Computed values

- La3N3O4Ti2 in Immm, #71, fixed La3Sn2N3O4 cell: HSE03 calculated minimum direct band gap 1.921 eV
- Y2O3 in Pbcn, on the lattice of In2O3: DFT (PBE) lowest q = 0 optical phonon frequency ν_opt (minus sign if imaginary) 86.28 cm⁻¹, mean electronic dielectric constant ε∞ 4.354, polarization-averaged long-wavelength refractive index 2.087 [measured: unstrained Y2O3 (Ia-3): electronic permittivity = 3.64, refractive index = 1.859 (at 4000 nm, 295 K)]
- Hf4NbN5 (hafnium niobium nitride) in R-3m, #166: PET-OMAD-S (machine-learned potential) volume per atom 11.2 A^3/atom
- Mg2O6SiTi in R3, #146, -3.6% strain along the [0001] axis, no transverse cell relaxation: rigid-ion Morse (force field) E_strained − E_unstrained 12.70 meV atom⁻¹, stress along the uniaxial loading direction (positive for tension) -11.76 GPa
- ScBi2FeO6 (scandium bismuth iron oxide) in R3, #146, (0001) in-plane biaxial strain of +1%: DFT (PBEsol) (remark: not the ground state) volume per atom 13.1 A^3/atom
- SrO2 (strontium oxide) in I4/mmm, #139: PBEsol+D3(BJ) calculated minimum direct band gap 2.846 eV
- Sc4GeAlC2 in P-6m2: SevenNet-l3i5 (machine-learned potential) single-crystal elastic constant C44 63.62 GPa
- Ag3CuAl8 intermetallic in C222, #21: DFT (r2SCAN) unit-cell parameter a 5.134 angstrom, lattice parameter b 8.669 angstrom, c-axis lattice parameter 8.964 angstrom, ρ 5.020 g/cm3, average distance from each atom to its closest neighbor 2.615 angstrom, smallest first-neighbour distance of silver 2.567 angstrom
- TaMoCo3Ni3 in Pm, -0.75% biaxial strain in the (001) plane: PET-OMat-S (machine-learned potential) volume per atom 11.8 A^3/atom
- 4H-Ge, (0001) in-plane biaxial strain of -2.4%: Tersoff (force field) (remark: without LO-TO splitting) highest phonon wavenumber at q = 0 (without LO–TO splitting) 351 cm⁻¹ [measured: unstrained Ge (diamond cubic, Fd-3m): highest zone-centre phonon = 300.5 cm⁻¹ (300 K, micro-Raman spectroscopy)]
- CaSnZr2O6 in P4/mmm: SCAN calculated band gap 2.88 eV
- AlB2 (aluminum boride) in P6/mmm, #191, fixed MgB2 cell: DFT (PBE) calculated band gap 0.00 eV
- RuNiSi4 in P4/mmm: PET-OMat-S (machine-learned potential) volume per atom 14.3 A^3/atom
- zincite (OZn), uniaxially strained by +1% along [11-20]: Tersoff (force field) lowest q = 0 optical phonon frequency ν_opt (minus sign if imaginary) 129.1 cm⁻¹
- ScAl3N4 in Pm-3m: PET-MAD-S 1.6 (machine-learned potential) volume per atom 9.1 A^3/atom
- CdSnO3 (cadmium tin oxide) in C2/m, #12, (100) in-plane biaxial strain of -2.4%: DFT (PBEsol) maximum first-shell bond length around oxygen 2.365 angstrom, ε⊥ (normal to the (100) plane) 2.091 %